- SrBiAsO6 (space group P312), +1.2% biaxial strain in the (0001) plane: DFT (PBEsol) (remark: without LO-TO splitting) maximum zone-center phonon frequency (no LO-TO splitting) 632 cm-1
- ScCdGa (space group P-6m2): DFT (PBEsol) (remark: without LO-TO splitting) maximum zone-center phonon frequency (no LO-TO splitting) 206 cm-1
- ordered GaAs0.8Sb0.2 (space group R3m), on the lattice of In5As4Sb: GFN1-xTB (tight binding) (remark: without LO-TO splitting) maximum zone-center phonon frequency (no LO-TO splitting) 189 cm-1
- Zn5S2Se2Te (space group R3m), +3% biaxial strain in the (10-10) plane, other dimensions held: Stillinger-Weber (force field) (remark: without LO-TO splitting) maximum zone-center phonon frequency (no LO-TO splitting) 406 cm-1
- As4Se3 (space group R-3m), -0.75% uniaxial strain along [1-100]: rev-vdW-DF2 (remark: without LO-TO splitting) maximum zone-center phonon frequency (no LO-TO splitting) 262 cm-1
- L10 VIr: MACE-MPA-0 (machine-learned potential) (remark: without LO-TO splitting) maximum zone-center phonon frequency (no LO-TO splitting) 218 cm-1
- ZnO (space group F-43m), +3% uniaxial strain along [001]: DFT (PBEsol) (remark: without LO-TO splitting) maximum zone-center phonon frequency (no LO-TO splitting) 398 cm-1 [experiment: ZnO (P63mc): highest zone-centre phonon 552 cm⁻¹ (the silent B1 mode, at 10 K, by inelastic neutron scattering, on a single crystal)]
- RbHS (space group Cmcm), at 1.5 GPa: DFT (r2SCAN) (remark: without LO-TO splitting) maximum zone-center phonon frequency (no LO-TO splitting) 2637 cm-1
- AgScGeS4 (space group I-4): hybrid DFT (HSE06) (remark: without LO-TO splitting) maximum zone-center phonon frequency (no LO-TO splitting) 389 cm-1
- Si4Ge3Sn (space group Pm): hybrid DFT (HSE06) (remark: without LO-TO splitting) maximum zone-center phonon frequency (no LO-TO splitting) 486 cm-1
- CsInBr2 (space group C2/c): DFT (r2SCAN) (remark: without LO-TO splitting) maximum zone-center phonon frequency (no LO-TO splitting) 113 cm-1
- GaSnSb (space group P-3m1), +3% uniaxial strain along [1-100], other dimensions held: DFT (r2SCAN) (remark: without LO-TO splitting) maximum zone-center phonon frequency (no LO-TO splitting) 239 cm-1